Calculations on delta-titanium hydride (Fm-3m) with GGA-PBEsol yield a near-Fermi-level density of states (DOS, window half-width ≈ 0.2 eV) of 0.563 states/eV per atom and a Fermi velocity averaged over the Fermi surface of 1.953 10⁵ m/s.

With r²SCAN, we obtain for C15 HfZn2 (Fd-3m) (+1.6% biaxial strain in the (001) plane) a near-Fermi-level density of states (DOS, window half-width ≈ 0.2 eV) of 1.050 states/eV per atom, a strain energy of 5.652 meV per atom and a mean biaxial stress (tension positive) of 3.378 GPa.

With GGA-PBE, we obtain for γ-titanium aluminide (P4/mmm) a near-Fermi-level density of states (DOS, window half-width ≈ 0.2 eV) of 0.906 states/eV per atom and a Fermi velocity averaged over the Fermi surface of 3.684 10⁵ m/s.

With DFT-LDA, we obtain for cubic Laves phase CaPd2 a near-Fermi-level density of states (DOS, window half-width ≈ 0.2 eV) of 0.580 states/eV per atom.

With PBE+D3(BJ), we obtain for infinite-layer CaCuO2 a near-Fermi-level density of states (DOS, window half-width ≈ 0.2 eV) of 0.180 states/eV per atom and a Fermi velocity averaged over the Fermi surface of 6.570 10⁵ m/s.

With DFT-LDA, we obtain for AlN2Ti (P-4m2) a near-Fermi-level density of states (DOS, window half-width ≈ 0.2 eV) of 0.566 states/eV per atom and a Fermi velocity averaged over the Fermi surface of 3.044 10⁵ m/s.

Calculations on Cu2NbTi (Pmmm) with r²SCAN yield a near-Fermi-level density of states (DOS, window half-width ≈ 0.2 eV) of 0.897 states/eV per atom, a Fermi velocity averaged over the Fermi surface of 3.915 10⁵ m/s, a modulus of rigidity (Hill average) of 45.39 GPa, a Young's modulus (Voigt–Reuss–Hill average) of 124.0 GPa, a Drude ħω_p (rms average over x, y and z) of 5.970 eV and a directionally averaged resistivity–mean free path product of 6.992 10⁻¹⁶ Ω m².

Calculations on A15 SnV3 with GGA-PBE yield a near-Fermi-level density of states (DOS, window half-width ≈ 0.2 eV) of 1.440 states/eV per atom.

With GGA-PBE, we obtain for L11 CuPt ((0001) plane strained biaxially by +2%) (remark: doubtful) a near-Fermi-level density of states (DOS, window half-width ≈ 0.2 eV) of 0.490 states/eV per atom, a strain energy of 10.53 meV per atom and a mean biaxial stress (tension positive) of 6.438 GPa.

With DFT-LDA, we obtain for tetragonal Ni3Ta a near-Fermi-level density of states (DOS, window half-width ≈ 0.2 eV) of 0.356 states/eV per atom and a Fermi velocity averaged over the Fermi surface of 4.565 10⁵ m/s.

With DFT-LDA, we obtain for CaCu5-type Cu5La a near-Fermi-level density of states (DOS, window half-width ≈ 0.2 eV) of 0.653 states/eV per atom.

Calculations on alpha-aluminum (uniaxial ε_[001] = +2%, ε_⊥ = 0) with vdW-DF yield a near-Fermi-level density of states (DOS, window half-width ≈ 0.2 eV) of 0.429 states/eV per atom, a Fermi velocity averaged over the Fermi surface of 14.59 10⁵ m/s, a Drude ħω_p (rms average over x, y and z) of 12.53 eV, a ħω_p,ab of 12.46 eV, a c-axis unscreened plasma energy of 12.67 eV and a directionally averaged resistivity–mean free path product of 5.046 10⁻¹⁶ Ω m². In the lab, unstrained Al (Fm-3m) shows a plasma energy of 15.3 eV (Drude fit to optical data), a plasma energy of 14.8 eV, a plasma energy of 12.5 eV (298 K, intraband Drude strength, optical) and a product of resistivity and mean free path of 7.6 10⁻¹⁶ Ω m² (single crystal, by Fuchs' model, residual resistivity against thickness).

Calculations on nitinol (P4/nmm) with revPBE yield a near-Fermi-level density of states (DOS, window half-width ≈ 0.2 eV) of 1.184 states/eV per atom and a Fermi velocity averaged over the Fermi surface of 2.266 10⁵ m/s.

With DFT-LDA, we obtain for B2NiW2 (Immm) a near-Fermi-level density of states (DOS, window half-width ≈ 0.2 eV) of 0.308 states/eV per atom.

Calculations on beta-lithium aluminide (Fd-3m) (-3% uniaxial deformation along [111]) with GGA-PBE yield a near-Fermi-level density of states (DOS, window half-width ≈ 0.2 eV) of 0.171 states/eV per atom and a Fermi velocity averaged over the Fermi surface of 5.667 10⁵ m/s.

Calculations on α-hafnium with GGA-PBE yield a near-Fermi-level density of states (DOS, window half-width ≈ 0.2 eV) of 0.797 states/eV per atom, a Drude ħω_p (rms average over x, y and z) of 4.177 eV, a ħω_p,ab of 4.108 eV, a c-axis unscreened plasma energy of 4.311 eV, a directionally averaged resistivity–mean free path product of 13.72 10⁻¹⁶ Ω m² and a basal-plane ρλ of 15.05 10⁻¹⁶ Ω m².

Calculations on A15 PtV3 with LAK yield a near-Fermi-level density of states (DOS, window half-width ≈ 0.2 eV) of 1.230 states/eV per atom.

With revPBE, we obtain for Ta (Im-3m) (at 3 GPa) a near-Fermi-level density of states (DOS, window half-width ≈ 0.2 eV) of 1.281 states/eV per atom, a Fermi velocity averaged over the Fermi surface of 6.212 10⁵ m/s, a Drude ħω_p (rms average over x, y and z) of 9.185 eV and a directionally averaged resistivity–mean free path product of 4.092 10⁻¹⁶ Ω m². Measurements on Ta (Im-3m) at ambient pressure find a plasma energy of 7.2 eV (295 K, Drude fit).

Calculations on B2 CuSc (Pm-3m) with GGA-PBEsol yield a near-Fermi-level density of states (DOS, window half-width ≈ 0.2 eV) of 0.656 states/eV per atom, a Fermi velocity averaged over the Fermi surface of 4.993 10⁵ m/s, a modulus of rigidity (Hill average) of 45.07 GPa, a Young's modulus (Voigt–Reuss–Hill average) of 117.7 GPa, a single-crystal elastic constant C11 of 147.1 GPa and a single-crystal elastic constant C12 of 78.02 GPa.

Calculations on hcp magnesium with GGA-PBE yield a near-Fermi-level density of states (DOS, window half-width ≈ 0.2 eV) of 0.383 states/eV per atom, a Fermi velocity averaged over the Fermi surface of 10.40 10⁵ m/s, a modulus of rigidity (Hill average) of 19.02 GPa, a Young's modulus (Voigt–Reuss–Hill average) of 48.56 GPa, a single-crystal elastic constant C11 of 63.24 GPa and a single-crystal elastic constant C12 of 26.50 GPa. Measurements on it find a shear modulus of 16.2 GPa, a Young's modulus of 45 GPa (hcp, 298 K), a C11 of 58.5 GPa (single crystal, 298 K, adiabatic) and a C12 of 24.9 GPa (single crystal).

Calculations on CdSr (Pm-3m) with GGA-PBE yield a near-Fermi-level density of states (DOS, window half-width ≈ 0.2 eV) of 0.687 states/eV per atom and a Fermi velocity averaged over the Fermi surface of 5.799 10⁵ m/s.

With vdW-DF2, we obtain for CuNbRhRu (P4mm) (lattice fixed to that of NbRuRhAl) a near-Fermi-level density of states (DOS, window half-width ≈ 0.2 eV) of 0.640 states/eV per atom and a Fermi velocity averaged over the Fermi surface of 3.590 10⁵ m/s.

With GGA-PBEsol, we obtain for PtSiW (F-43m) a near-Fermi-level density of states (DOS, window half-width ≈ 0.2 eV) of 1.155 states/eV per atom, a Fermi velocity averaged over the Fermi surface of 2.877 10⁵ m/s, a single-crystal elastic constant C11 of 209.9 GPa, a single-crystal elastic constant C12 of 221.7 GPa and a single-crystal elastic constant C44 of -12.65 GPa.

Calculations on In3Pt2 (P-3m1) with WC yield a near-Fermi-level density of states (DOS, window half-width ≈ 0.2 eV) of 0.244 states/eV per atom.

Calculations on MoN2Ti (R3m) with r²SCAN yield a near-Fermi-level density of states (DOS, window half-width ≈ 0.2 eV) of 0.572 states/eV per atom and a Fermi velocity averaged over the Fermi surface of 2.614 10⁵ m/s.

With r²SCAN, we obtain for rock salt niobium carbide (Fm-3m) a near-Fermi-level density of states (DOS, window half-width ≈ 0.2 eV) of 0.354 states/eV per atom, a Fermi velocity averaged over the Fermi surface of 8.419 10⁵ m/s, a Drude ħω_p (rms average over x, y and z) of 7.661 eV and a directionally averaged resistivity–mean free path product of 7.157 10⁻¹⁶ Ω m².

Calculations on delta-tungsten mononitride with RPBE+SOC yield a near-Fermi-level density of states (DOS, window half-width ≈ 0.2 eV) of 0.566 states/eV per atom and a Fermi velocity averaged over the Fermi surface of 6.238 10⁵ m/s.

Calculations on rock-salt ScN (Fm-3m) (+1.6% uniaxial strain along [110]) with WC yield a near-Fermi-level density of states (DOS, window half-width ≈ 0.2 eV) of 0.028 states/eV per atom.

Calculations on Na (Im-3m) (at 6 GPa) with revTPSS yield a near-Fermi-level density of states (DOS, window half-width ≈ 0.2 eV) of 0.374 states/eV per atom and a Fermi velocity averaged over the Fermi surface of 11.51 10⁵ m/s.

With GGA-PBE, we obtain for NbRuTaW (F-43m) a near-Fermi-level density of states (DOS, window half-width ≈ 0.2 eV) of 0.500 states/eV per atom and a Fermi velocity averaged over the Fermi surface of 3.334 10⁵ m/s.

With DFT-LDA, we obtain for tetragonal hafnium dihydride a near-Fermi-level density of states (DOS, window half-width ≈ 0.2 eV) of 0.167 states/eV per atom, a Drude ħω_p (rms average over x, y and z) of 4.024 eV, a ħω_p,ab of 3.975 eV, a c-axis unscreened plasma energy of 4.119 eV, a directionally averaged resistivity–mean free path product of 18.87 10⁻¹⁶ Ω m² and a basal-plane ρλ of 19.42 10⁻¹⁶ Ω m².

With DFT-LDA, we obtain for B19 IrW ((001) plane strained biaxially by +1.5%) a near-Fermi-level density of states (DOS, window half-width ≈ 0.2 eV) of 0.610 states/eV per atom and a Fermi velocity averaged over the Fermi surface of 5.882 10⁵ m/s.